Simulation summary

Ta₂Se₅ (space group Cmmm, No. 65), at 1.5 GPa
functional: SevenNet-l3i5 (machine-learned potential)
volume: 27.3 Å³ per atom

AgGaS₂ (space group Amm2, No. 38)
functional: PET-OMAD-S (machine-learned potential)
volume: 21.4 Å³ per atom
expt.: AgGaS2 (I-42d): volume 21.15 Å³/atom (diffraction)